Simulation summary

Formula, Space group, System, expt., Theory, Remark, Result
Sn2AuPd2Cu, #164, P = 2.5 GPa, -, PET-OMat-S (machine-learned potential), -, volume 17.3 Å³/atom
Sn4Ni3Co, #146, -, -, WC, -, density of states at the Fermi level 0.576 states/eV per atom
InTe, #160, -, "InTe (I4/mcm): formation enthalpy = -17.2 kcal/mol, or -0.373 eV/atom (298 K)", PBE+D3(BJ), -, formation energy -0.27 eV/atom
Sn3S2Se4, #164, "P-3m1 ordering, 33% unlike pairs", -, SevenNet-0 (machine-learned potential), doubtful: it includes the strain energy of another functional's geometry, formation energy -0.35 eV/atom
Ga2BaH2, #164, under uniaxial strain of -1.5% in the [0001] direction, -, vdW-DF-cx, -, "density of states within about 0.2 eV of the Fermi level 0.043 states/eV per atom; energy relative to the unstrained cell 0.622 meV/atom; uniaxial stress, positive in tension -0.796 GPa"
Nb4Ta3N7, #139, biaxially strained by -1% in the (001) plane, -, MACE-MPA-0 (machine-learned potential), -, "energy relative to the unstrained cell 3.254 meV/atom; mean in-plane stress, positive in tension -4.846 GPa"
LuTaO4, Pc, -, -, PBE0@PBE, -, calculated band gap 6.32 eV
VTiO4, #119, -, -, revTPSS, doubtful: it includes the strain energy of another functional's geometry, formation energy -2.60 eV/atom
PbTh, #141, -, -, BLYP, -, formation energy -0.22 eV/atom
Sn3S2Se, #164, -, -, r2SCAN, -, volume 25.4 Å³/atom
Mg2SnSiN4, C2, +3.6% biaxial strain in the (001) plane, -, RPBE, -, calculated band gap 1.91 eV
Sc3InGa2N6, C2, -, -, r2SCAN, -, calculated band gap 2.04 eV
NbTa2N3, #174, -, -, PBEsol, -, lattice constant a 5.184 Å; lattice constant c 2.895 Å; density 12.24 g/cm³; mean distance to the nearest neighbour 2.073 Å; shortest distance from Nb to its first shell of neighbours 2.165 Å; longest distance from Nb to its first shell of neighbours 2.165 Å
rock-salt CsCl, Fm-3m, -, volume = 43.24 Å³/atom (diffraction), PBEsol, -, volume 40.9 Å³/atom
CaCl2, #225, applied [110]–[001] shear of +1.12%, "unstrained CaCl2 (Pnnm): band gap = 10.5 eV (single crystal, XPS and quantum yield)", GW (G₀W₀@PBE), -, calculated band gap 7.58 eV
ordered Ge0.5Si2.5N4, #6, "-3% (010) biaxial strain, out-of-plane dimension fixed", -, MS2, -, electron effective mass 0.49 m_e
HfNiSi4, P2/c, on the lattice of TiNiSi4, -, r2SCAN, -, calculated band gap 0.00 eV
VNbO5, #31, under uniaxial strain of -1% in the [010] direction, -, r2SCAN, -, "energy relative to the unstrained cell 0.692 meV/atom; uniaxial stress, positive in tension -1.424 GPa"
MoS2, -, "sheet, -0.8% biaxial strain in its plane", -, PBEsol, -, ionization potential 5.93 eV
ordered Sc0.5In0.5N, #166, under uniaxial strain of -1.2% in the [1-100] direction, -, PBE, -, volume 12.2 Å³/atom
CuNaAs, #194, -, -, r2SCAN, -, density of states within about 0.2 eV of the Fermi level 0.652 states/eV per atom
Mg4CdS3Se2, #160, -, -, PET-MAD-S 1.6 (machine-learned potential), -, bulk modulus 54 GPa
Zn3CdS2Te2, #38, Imm2 ordered phase, -, PBE, doubtful: it includes the strain energy of another functional's geometry, formation energy -0.55 eV/atom
LuYIn4Ga2, Pmm2, +1% biaxial strain in the (001) plane, -, PBEsol, -, longest distance from Y to its first shell of neighbours 3.189 Å; strain normal to the (001) plane -0.761 %